First-principles data

## tetragonal Ir3Ag3Sb2 (iridium silver antimonide) (space group P4mm, no. 99)
MACE-MPA-0 (machine-learned potential) results
isotropic shear modulus μ (Hill approximation): 28.77 GPa
Young's modulus (Voigt–Reuss–Hill average): 79.17 GPa
elastic tensor component C11: 177.8 GPa
elastic tensor component C12: 126.0 GPa
elastic tensor component C13: 86.01 GPa
elastic tensor component C33: 98.14 GPa

## cubic Pt2Co21B6 (platinum cobalt boride) (space group Fm-3m, no. 225)
MACE-MPA-0 (machine-learned potential) results
isotropic shear modulus μ (Hill approximation): 92.52 GPa
Young's modulus (Voigt–Reuss–Hill average): 246.4 GPa
elastic tensor component C11: 357.4 GPa
elastic tensor component C12: 187.5 GPa
elastic tensor component C44: 97.96 GPa
Poisson's ratio νH in the Hill approximation: 0.332

## trigonal Au3Bi3In2Sn intermetallic (space group P3m1, no. 156)
SevenNet-0 (machine-learned potential) results
isotropic shear modulus μ (Hill approximation): 7.24 GPa
Young's modulus (Voigt–Reuss–Hill average): 20.77 GPa
elastic tensor component C11: 62.86 GPa
elastic tensor component C12: 48.36 GPa
elastic tensor component C13: 49.20 GPa
elastic tensor component C33: 59.90 GPa

## delafossite AgInO2
PBE+D3(BJ) results
isotropic shear modulus μ (Hill approximation): 24.04 GPa
Young's modulus (Voigt–Reuss–Hill average): 67.27 GPa
elastic tensor component C11: 156.7 GPa
elastic tensor component C12: 63.65 GPa
elastic tensor component C13: 77.43 GPa

## rhombohedral FeNi3Si4 (iron nickel silicide) (space group R3, no. 146)
SevenNet-l3i5 (machine-learned potential) results
isotropic shear modulus μ (Hill approximation): 40.42 GPa
Young's modulus (Voigt–Reuss–Hill average): 114.0 GPa
elastic tensor component C11: 249.6 GPa
elastic tensor component C12: 181.5 GPa
elastic tensor component C13: 191.4 GPa
elastic tensor component C33: 271.2 GPa

## 3C-CSi (space group F-43m, no. 216)
LDA results
isotropic shear modulus μ (Hill approximation): 200.6 GPa
Young's modulus (Voigt–Reuss–Hill average): 465.7 GPa
elastic tensor component C11: 411.0 GPa
elastic tensor component C12: 137.6 GPa
elastic tensor component C44: 259.5 GPa
expt.: shear modulus 192 GPa (zinc blende (3C, beta), quoted earlier experiment), Young's modulus 450 GPa (polycrystal, CVD, average of commercial grades), C11 390 GPa (cubic), C12 136 GPa (3C), C44 256 GPa (β, single crystal, 298 K)

## Hf2Zr2S7Se (space group Cm)
PET-MAD-S 1.6 (machine-learned potential) results
isotropic shear modulus μ (Hill approximation): 29.05 GPa
Young's modulus (Voigt–Reuss–Hill average): 71.59 GPa
Poisson's ratio νH in the Hill approximation: 0.232
isotropic aggregate VP: 4.129 km s⁻¹
shear sound speed (polycrystalline): 2.438 km s⁻¹
Debye temperature ΘD from the average sound velocity: 279.3 K

## rhombohedral AsGaInN (space group R3m, no. 160)
PET-OMat-S (machine-learned potential) results
isotropic shear modulus μ (Hill approximation): 15.85 GPa
Young's modulus (Voigt–Reuss–Hill average): 44.09 GPa
elastic tensor component C11: 73.04 GPa
elastic tensor component C12: 54.26 GPa
elastic tensor component C13: 60.36 GPa
elastic tensor component C33: 145.8 GPa

## orthorhombic Cd3HgSTe3 (space group Imm2, no. 44)
MACE-MPA-0 (machine-learned potential) results
isotropic shear modulus μ (Hill approximation): 12.81 GPa
Young's modulus (Voigt–Reuss–Hill average): 34.39 GPa
maximum phonon frequency at Γ (simulation cell): 229.8 cm^-1
energy relative to the R3m ordering: 0.964 meV atom⁻¹
Poisson's ratio νH in the Hill approximation: 0.342
isotropic aggregate VP: 3.025 km s⁻¹

## R8 Si (space group R-3)
MACE-MPA-0 (machine-learned potential) results
remark: doubtful: this method may have relaxed the cell to another structure than the given one
isotropic shear modulus μ (Hill approximation): 49.93 GPa
Young's modulus (Voigt–Reuss–Hill average): 119.9 GPa
ΔE vs. the cubic diamond phase: 139.6 meV atom⁻¹
Poisson's ratio νH in the Hill approximation: 0.201
Vickers hardness HV from an empirical formula: 7.539 GPa
isotropic aggregate VP: 7.256 km s⁻¹
expt.: Si (Fd-3m): shear modulus 63.7 GPa (300 K, sqrt(C44(C11-C12)/2) from single-crystal constants), Young's modulus 179 GPa (single crystal, 298 K, whisker), Poisson's ratio 0.27 (single crystal, in (100) plane), microindentation hardness 1150 kgf/mm², or 11.28 GPa, longitudinal speed of sound 9 km/s (293 K)

## monoclinic AlGa3N2Sb2 (space group Cm, no. 8)
PET-MAD-S 1.6 (machine-learned potential) results
isotropic shear modulus μ (Hill approximation): 39.12 GPa
Young's modulus (Voigt–Reuss–Hill average): 101.8 GPa
Poisson's ratio νH in the Hill approximation: 0.301
isotropic aggregate VP: 4.895 km s⁻¹
shear sound speed (polycrystalline): 2.610 km s⁻¹
Debye temperature ΘD from the average sound velocity: 329.1 K

## TlAlPAs (space group Pmm2)
GGA-PBE results
remark: doubtful
isotropic shear modulus μ (Hill approximation): 30.03 GPa
Young's modulus (Voigt–Reuss–Hill average): 76.46 GPa
Poisson's ratio νH in the Hill approximation: 0.273
isotropic aggregate VP: 4.207 km s⁻¹
shear sound speed (polycrystalline): 2.351 km s⁻¹
Debye temperature ΘD from the average sound velocity: 263.8 K